Calculated properties

Measurements on Cd2O7Re2 (Fd-3m) find a volume of 12.13 Å³/atom (diffraction). With PBEsol, we obtain for cubic pyrochlore Cd2O7Re2 a V/N of 12.2 A^3/atom.
With rev-vdW-DF2, we obtain for I2MoP2V in P-6m2, hexagonal (under 1.5 GPa) a V/N of 22.8 A^3/atom.
With r²SCAN+D3(BJ), we obtain for ordered Hf0.8Zr0.2Se2 in P-3m1, trigonal a V/N of 25.2 A^3/atom.
With PBE+D3(BJ), we obtain for BiSb3Te6 in R3m, rhombohedral a V/N of 32.0 A^3/atom.
Calculations on ordered Cd0.5Zn0.5Te in R3m, rhombohedral (under biaxial strain of -2.25% in the (0001) plane) with MACE-MPA-0 (machine-learned potential) yield a V/N of 32.2 A^3/atom.
With PBE, we obtain for BeCdFN in P3m1, trigonal (under 5 GPa) a V/N of 13.8 A^3/atom.
Calculations on Fe2MnNi2 in P4/mmm, tetragonal (under uniaxial strain of -2.25% in the [001] direction) with PBE (remark: doubtful) yield a V/N of 11.4 A^3/atom.
In experiments on SiO2 (P3221), the volume is 12.56 Å³/atom (diffraction). With PET-MAD-S 1.6 (machine-learned potential), we obtain for fluorite silica a V/N of 7.8 A^3/atom.
When unstrained Tl2Ba2CuO6 (Cmce) is measured, the volume is 15.87 Å³/atom (diffraction). With PBE, we obtain for Tl2Ba2CuO6 in I4/mmm (+4.5% uniaxial strain along [110]) a V/N of 16.9 A^3/atom.
Calculations on MgZn5O6 in R3 with SevenNet-0 (machine-learned potential) yield a V/N of 12.4 A^3/atom.
With PET-MAD-S 1.6 (machine-learned potential), we obtain for PdAg3Cu2Sn2 in Pm (-1% biaxial strain in the (100) plane) a V/N of 16.7 A^3/atom.
Calculations on CuO6SbZr2 in P4/mmm, tetragonal with SevenNet-0 (machine-learned potential) yield a V/N of 13.9 A^3/atom.
With r2SCAN, we obtain for C3Si2Ta in P3m1, trigonal (under biaxial strain of -0.8% in the (0001) plane) a V/N of 11.5 A^3/atom.
Calculations on GaN4Pb2Ta in P4mm, tetragonal (under 6 GPa) with PBEsol yield a V/N of 14.0 A^3/atom.
With PBEsol, we obtain for CsCl-type RuSi a V/N of 12.3 A^3/atom.
Measurements on HFeO2 (Cmc21) find a volume of 9.31 Å³/atom (diffraction). With SevenNet-l3i5 (machine-learned potential), we obtain for HFeO2 in Pnma a V/N of 8.9 A^3/atom.